Calculated properties

* InLaOSe2 in Aem2: DFT-r2SCAN volume 23.2 Å³ per atom
* MgInCl5 in Immm: DFT-PBEsol volume 26.7 Å³ per atom
* In3ZnMg2Sr2Si4 in Cm: DFT-PBEsol volume 21.8 Å³ per atom
* Fe2Ni3Co5 in Amm2: DFT-PBEsol volume 10.5 Å³ per atom
* CdPb3SeTe3 in Cm: GFN1-xTB (tight binding) volume 28.7 Å³ per atom
* C12H4I4O2S4 in P-1, at p = 3 GPa: r2SCAN+D4 volume 14.7 Å³ per atom [experiment: C12H4I4O2S4 (P-1) at ambient pressure: volume = 17.76 Å³/atom (300 K, diffraction)]
* LaAu2Li2 in I4/mmm: AM05 volume 20.2 Å³ per atom
* ZnPb3STe3 in R3m: DFT-HSE06 volume 36.9 Å³ per atom
* Cu3NiCo in Imm2, at p = 10 GPa: DFT-PBEsol volume 10.4 Å³ per atom
* KMnCl3 in Pm-3m: DFT-HSE06 volume 25.6 Å³ per atom
* Ta2LaNaO6 in Fm-3m: optB88-vdW volume 13.0 Å³ per atom
* Ga3PdPt2LaCa2 in Amm2, at p = 3 GPa: DFT-r2SCAN volume 19.8 Å³ per atom
* C6H12N2PdS4 in P-1, (100) biaxial strain, ε = -2%: HSE06+D3 volume 11.3 Å³ per atom
* Cu2Ni in Cmmm: EAM (force field) volume 11.5 Å³ per atom
* ScTi3N4 in P63/mmc: DFT-HSE06 volume 9.7 Å³ per atom
* Fe5Pt6Mn in Cmmm: DFT-r2SCAN volume 14.1 Å³ per atom
* TiPo in P6_3/mmc: rev-vdW-DF2 volume 24.2 Å³ per atom [experiment: volume = 22.66 Å³/atom (diffraction)]
* Ca4Cs4AsPSb2 in Aem2, at p = 3 GPa: DFT-PBEsol volume 34.2 Å³ per atom
* Mg3YTe4 in Cmmm: PET-OMat-S (machine-learned potential) volume 28.0 Å³ per atom
* IrRh8 in I4/mmm, at p = 4 GPa: SevenNet-l3i5 (machine-learned potential) volume 14.1 Å³ per atom
* body-centered cubic Ar: HSE06+D3 volume 43.4 Å³ per atom
* Ga8RuU2 in P4/mmm, uniaxial [001] strain of +2.4%: DFT-HSE06 (remark: not the ground state; doubtful) volume 19.1 Å³ per atom [experiment: unstrained Ga8RuU2 (P4/mmm): volume = 18.53 Å³/atom (diffraction)]
* C8H6N2O2S4 in P-1, at p = 1.5 GPa: r2SCAN+rVV10 volume 11.1 Å³ per atom [experiment: C8H6N2O2S4 (P-1) at ambient pressure: volume = 12.81 Å³/atom (298 K, diffraction)]
* Mg2Cd3Se4Te in R3m: BEEF-vdW volume 30.5 Å³ per atom
* Zr2SeS in P-3m1: r2SCAN+rVV10 volume 18.7 Å³ per atom
* Mo3V in Fm-3m, at p = 5 GPa: DFT (LDA) volume 14.2 Å³ per atom
* InCuTiCl6 in P312: DFT-PBEsol volume 24.9 Å³ per atom
* WV3P4 in Pm: DFT-r2SCAN volume 13.7 Å³ per atom
* GaAl2CuFe2 in I4/mmm: PET-OMat-S (machine-learned potential) volume 12.4 Å³ per atom
* AlY2BN4 in P-6m2: DFT-PBEsol volume 14.0 Å³ per atom
* Pt2V2TiTa3 in I4mm: DFT-HSE06 volume 15.8 Å³ per atom
* Ni4RuCo3Si4 in P-1: DFT-r2SCAN volume 10.9 Å³ per atom